Computed values

| Compound | Symmetry | Case | Functional | Remark | Result | measured |
|---|---|---|---|---|---|---|
| AgTlGeSe4 | #82 | - | PBEsol | - | E_f -0.21 eV atom⁻¹ | - |
| Sc3Cu4Si2 | #189 | on the lattice of Sc3Zn4Si2 | LDA | - | mean density of states in a window of roughly ±0.2 eV centred on EF 0.607 states/eV per atom | - |
| MgZn2SSe2 | #119 | +3% biaxial strain in the (100) plane | N12-SX | - | calculated energy gap 2.81 eV | - |
| Fe4TiSi3 | #123 | - | HISS | - | C33 601.8 GPa; C44 187.4 GPa; Poisson's ratio (Hill) 0.223; vL (polycrystal) 8.947 km s⁻¹; transverse sound velocity vt of the polycrystalline aggregate 5.345 km s⁻¹; Debye temperature (elastic) 808.7 K | - |
| RbBC | P63/mmc | - | r²SCAN | - | calculated energy gap 0.15 eV | - |
| YAuGe | P63mc | - | rev-vdW-DF2 | - | mean density of states in a window of roughly ±0.2 eV centred on EF 0.246 states/eV per atom | - |
| fcc iridium | #225 | - | PBEsol | - | C44 285.1 GPa; Poisson's ratio (Hill) 0.243; vL (polycrystal) 5.614 km s⁻¹; transverse sound velocity vt of the polycrystalline aggregate 3.271 km s⁻¹; Debye temperature (elastic) 447.4 K | C44 270 GPa (0 K), Poisson's ratio 0.26, longitudinal speed of sound 5.285 km/s (polycrystal, 293 K), transverse speed of sound 3050 m/s (fcc), Debye temperature 420 K (calorimetric, fit of specific heat) |
| B5As2Sb3 | #44 | - | GW (G0W0 from r2SCAN) | - | calculated minimum direct energy gap 1.362 eV | - |
| Cu2ZnIn2Se5 | #8 | - | optPBE-vdW | - | cell volume per atom 25.5 Å^3/atom | - |
| La2Co4SbAs3 | Amm2 | - | r²SCAN | - | mass per unit volume 7.920 g/cm^3; nearest-neighbor distance averaged over all atoms 2.530 angstrom; a-axis length 5.891 angstrom; lattice parameter b 5.880 angstrom; c-axis length 10.41 angstrom; mean bond length at the As site for 4-fold coordination 2.334 angstrom | - |
| Al5P3Sb2 | R3m | - | PBEsol | doubtful: differences from other cells or methods may come from unequal k-meshes, smearings or other settings; without LO-TO splitting | highest-frequency Γ mode without LO–TO splitting 431 cm^-1 | - |
| CaAg2In | #225 | on the lattice of YAg2In | PBEsol | doubtful | average Fermi velocity 8.015 10⁵ m/s | - |
| Y4AuZn | P4/mmm | - | MACE-MPA-0 (machine-learned potential) | - | C44 31.35 GPa; Poisson's ratio (Hill) 0.292; vL (polycrystal) 3.684 km s⁻¹; transverse sound velocity vt of the polycrystalline aggregate 1.995 km s⁻¹; Debye temperature (elastic) 221.2 K | - |
| Mg5ZnS2Te4 | #156 | +2.4% biaxial strain in the (0001) plane | HSEsol | - | wavenumber of the lowest-lying optical phonon at the Brillouin zone centre (negative if imaginary) 25.28 cm^-1 | - |
| YHfInGa | #216 | - | SOGGA | - | wavenumber of the lowest-lying optical phonon at the Brillouin zone centre (negative if imaginary) 114.1 cm^-1 | - |
| Bi2N | #141 | - | r²SCAN | without LO-TO splitting | highest-frequency Γ mode without LO–TO splitting 132 cm^-1 | - |
| Mg4TeSe3 | Pm-3m | - | HSE06 | - | wavenumber of the lowest-lying optical phonon at the Brillouin zone centre (negative if imaginary) 58.09 cm^-1 | - |
| Ni2Se | #63 | - | optB86b-vdW | - | mean density of states in a window of roughly ±0.2 eV centred on EF 1.118 states/eV per atom | - |
| HfZrGe2O8 | #82 | - | r²SCAN | without LO-TO splitting | highest-frequency Γ mode without LO–TO splitting 797 cm^-1 | - |
| MgPb2S2Se | #71 | - | PET-OMat-S (machine-learned potential) | - | bulk modulus B0 53 GPa | - |
| AgSiSb | #160 | - | PBEsol | - | GH 17.84 GPa; aggregate Young's modulus Y (VRH) 47.63 GPa; C11 73.83 GPa; C12 17.32 GPa; C13 24.69 GPa | - |
| AuIn5 | #123 | - | PET-OMat-S (machine-learned potential) | - | E_f -0.05 eV atom⁻¹ | - |
| ZrTa3Si4Te4 | I4mm | - | r2SCAN+D3(BJ) | - | mass per unit volume 8.197 g/cm^3; nearest-neighbor distance averaged over all atoms 2.680 angstrom; a-axis length 5.020 angstrom; c-axis length 20.21 angstrom; mean bond length at the Ta site for 8-fold coordination 2.768 angstrom; mean bond length at the Zr site for 8-fold coordination 2.807 angstrom | - |
| monoclinic calcium acetylide-II | - | - | DD-RSH-CAM | - | calculated energy gap 4.32 eV | - |